According to HSE06@PBE, AsGa2BN4 in Pm has a calculated minimum direct band gap of 2.586 eV.

At the DFT-PBE level, ordered Si0.5Ge0.25Sn0.25 in R3m, rhombohedral (ε_[0001] = -0.5%, uniaxial) shows a lattice parameter a of 4.118 Å, a c lattice constant of 20.25 Å, a crystallographic density Dx of 4.147 g/cc, a mean distance to the closest neighbouring atom of 2.472 Å, a minimum first-shell distance around Ge of 2.410 Å and a longest Ge bond length in the first coordination shell of 2.591 Å.

According to DFT-r2SCAN, KNaSe in F-43m (on the lattice of RbNaSe) (remark: doubtful) has a lowest Γ-point phonon frequency excluding acoustic modes (imaginary reported as negative) of 109.3 cm^-1.

At the DFT-PBE level, Cd2STe in Cm shows an average electron effective mass of 0.07 m0.

According to revPBE, Nb3MoCo12 in P4/mmm (remark: doubtful: it includes the strain energy of another functional's geometry) has a formation enthalpy of -0.12 eV atom⁻¹.

At the HSE06@PBE level, Ga2AlP3 in I-4m2 shows a calculated E_gap of 2.28 eV.

At the mBJ level, Ga5AlN6 in R3, rhombohedral shows an average electron effective mass of 0.26 m0.

At the MACE-MPA-0 (machine-learned potential) level, Co4HfZrSi4 in C2/m (+2% biaxial strain in the (010) plane) shows a volume of 13.8 Å³/atom.

According to DFT-PBEsol, ilmenite-type MnSnO3 in R-3 (+1.5% biaxial strain in the (0001) plane) has a volume of 12.1 Å³/atom. In experiments on unstrained MnSnO3 (R-3), the volume is 12.02 Å³/atom (diffraction).

At the DFT-PBEsol level, TaNb3V2N6 in P3m1, trigonal ((0001) biaxial strain, ε = +0.75%) shows a calculated E_gap of 0.00 eV.

According to DFT-r2SCAN, hexagonal gadolinium(III) oxide in P-3m1, trigonal (ε_[1-100] = -4.5%, uniaxial) has a volume of 14.1 Å³/atom. In the lab, unstrained Gd2O3 (Ia-3) shows a volume of 15.70 Å³/atom (diffraction).

According to rev-vdW-DF2, Tl2Te5 in I4/m, tetragonal has a bulk modulus B0 of 20 GPa.

According to DFT-PBE, CoCu5Sn6 in R-3, rhombohedral ((0001) biaxial strain, ε = -1.5%) has an average DOS within approximately ±0.4 eV of the Fermi level of 0.431 states/eV per atom, a strain-induced change in total energy of 4.473 meV per atom and an average in-plane stress (tensile positive) of -2.392 GPa.

At the optB88-vdW level, Ta2WCN2 in Pm, monoclinic (ε_[001] = +1.2%, uniaxial) shows an average DOS within approximately ±0.2 eV of the Fermi level of 0.147 states/eV per atom.

At the DFT-PBEsol level, Pb2HfZrO6 in P4/mmm (on the lattice of Ba2HfZrO6) shows a calculated minimum direct band gap of 2.245 eV.

According to MS2, wurtzite AlSb in P63mc (remark: doubtful) has an average electron effective mass of 0.30 m0. Measurements on AlSb (F-43m) find an electron mass of 0.3 m_e (mean value).